| Compound | Symmetry | experiment | Method | Enthalpy of formation [eV atom⁻¹] |
|---|---|---|---|---|
| AsTeI | C2/m | - | r2SCAN+D4 | -0.12 |
| IrNaO3 | R-3c | - | r²SCAN | -1.11 |
| PdMg6 | I4/mmm | PdMg6 (PdMg6 intermetallic, F-43m): formation enthalpy -0.2923 eV/atom (direct drop calorimetry) | r²SCAN | -0.21 |
| MnBe | Pm-3m | - | r²SCAN | -0.14 |
| GeSiO4 | I-4 | - | GGA-PBEsol | -2.24 |
| zinc difluoride | I4_1/amd | ZnF2 (P42/mnm): formation enthalpy -764.4 kJ/mol, or -2.641 eV/atom (298 K, fluorine bomb calorimetry) | r²SCAN | -2.55 |
| AlGaCu2Se2S2 | C2 | - | r²SCAN | -0.74 |
| Li2MnO2 | P-3m1 | - | r²SCAN | -1.93 |
| Li4H | R-3m | - | r²SCAN | -0.14 |
| Cs2BaH4 | P42/ncm | - | r2SCAN+rVV10 | -0.38 |
| ZnBe3Ca | I4mm | - | r²SCAN | 0.14 |
| Rb2Br3ClF2 | P4mm | - | r²SCAN | -1.51 |